Calculated properties

FePdS2 in P-6m2
functional: LDA
net magnetic moment μ: 0.0 μ_B/atom

WSc₆O₁₂ in R3̄, at a pressure of 4.5 GPa
functional: r²SCAN
reciprocal of the direction-averaged inverse hole effective mass: 1.195 m_e

Sn3VSe3Te5 in P3m1, on the lattice of Mo3VSe3Te5
functional: rev-vdW-DF2
density of states within about 0.4 eV of the Fermi energy: 0.678 states/eV per atom
spin polarization near the Fermi level: -3.39 %
maximum site-projected spin moment: 0.563 μB

CaCo2Ge2 in I4/mmm, on the lattice of CaCo2Sn2
functional: HSE06
remark: doubtful: the cell isn't fully relaxed
density of states within about 0.2 eV of the Fermi energy: 0.322 states/eV per atom
spin polarization near the Fermi level: -2.27 %
maximum site-projected spin moment: 2.099 μB

SnAuBa in Pnma
functional: SG4
density of states within about 0.4 eV of the Fermi energy: 0.567 states/eV per atom
ΔE relative to P6̄m2: -23.28 meV per atom

Pt₅W in P4/mmm, at a pressure of 10 GPa
functional: PBEsol
volume per atom: 15 Å³/atom

ordered In₀.₅Ga₀.₅As₀.₂₅Sb₀.₇₅ in R3̄m, using the In₂Ga₂PSb₃ cell parameters
functional: r²SCAN+D3(BJ)-ATM
calculated E_g: 0.0 eV

manganese monogermanide in P6/mmm
functional: HSEsol
remark: doubtful
volume per atom: 18 Å³/atom

Al₅Ni₄Co in P3m1
functional: MS1
density of states within about 0.2 eV of the Fermi energy: 0.535 states/eV per atom
spin polarization near the Fermi level: -21.88 %
maximum site-projected spin moment: 1.523 μB

Fe₅Mn in Amm2
functional: PET-OMat-S (machine-learned potential)
formation enthalpy: 0.0 eV/atom

GaAlNi₃Ti in Pmm2
functional: PBEsol
volume per atom: 12 Å³/atom

SnNiCo₂ in P4/mmm, using the Pd₂NiSn cell parameters
functional: GAM
remark: doubtful
lowest Γ-point phonon frequency excluding acoustic modes (imaginary reported as negative): 89.60 1/cm

NbTi₂N₃ in Immm
functional: r²SCAN
formation enthalpy: -1.7 eV/atom

Ga₅Mn₂ in P4/mbm, at a pressure of 3 GPa
functional: LDA
net magnetic moment μ: 0.5 μ_B/atom
lab value: Ga5Mn2 (P4/mbm) at ambient pressure: saturation moment per atom = 0.3871 μB (magnetisation measurement)

dinitrogen oxide in Pnma
functional: LDA
volume per atom: 13 Å³/atom

ordered PtSSe₀.₅Te₀.₅ in P2₁/m
functional: optB88-vdW
remark: doubtful: it includes the strain energy of another functional's geometry
formation enthalpy: -0.4 eV/atom

Mn₂ThSi₂ in I4/mmm, magnetic ordering: 120° spiral
functional: PBEsol
unit-cell edge length a: 3.951 Å
lattice constant c: 10.24 Å
calculated density: 8.271 g/cm³
avg. NN distance r_NN: 2.496 Å
lab value: Mn2ThSi2 (ThCu2Si2 type, I4/mmm): a = 3.998, c = 10.445 Å (77 K)

ordered Sn₀.₅Ge₀.₅S₀.₅Se₀.₅ in Pm, applied [100]–[001] shear of +0.75%
functional: HLE16
electron effective mass: 0.36 m_e

akimotoite (magnesium metasilicate), biaxially strained by +1.5% in the (112̄0) plane
functional: PBEsol
calculated direct band gap: 5.864 eV
lab value: unstrained MgSiO3 (enstatite, Pbca): band gap = 8.8 eV (300 K, normal-incidence specular reflectance)

AgGaSe2 in P3m1
functional: HSE06
calculated E_g: 0.9 eV
lab value: AgGaSe2 (chalcopyrite, I-42d): band gap = 1.74 eV (direct)

CoOs₄Hf₅ in P4/mmm, biaxially strained by -1.5% in the (001) plane
functional: PBEsol
out-of-plane strain ε_⊥ for the (001) orientation: 1.221 %

SnIn₂ZnN₄ in Pm
functional: HSE06
calculated direct band gap: 0.666 eV
reciprocal of the direction-averaged inverse hole effective mass: 0.250 m_e

ordered Hf₀.₂₅Zr₀.₇₅Se₃ in Cm, under uniaxial strain of -1.5% in the [010] direction
functional: HSE06+D3
unit-cell edge length a: 10.81 Å
length of lattice vector b: 7.364 Å
lattice constant c: 10.48 Å
calculated density: 6.080 g/cm³
avg. NN distance r_NN: 2.519 Å
shortest Se–X distance (X in the first shell): 2.332 Å

C16H8N2 in P-1
functional: rVV10
volume per atom: 10 Å³/atom
lab value: volume = 10.40 Å³/atom (293 K, diffraction)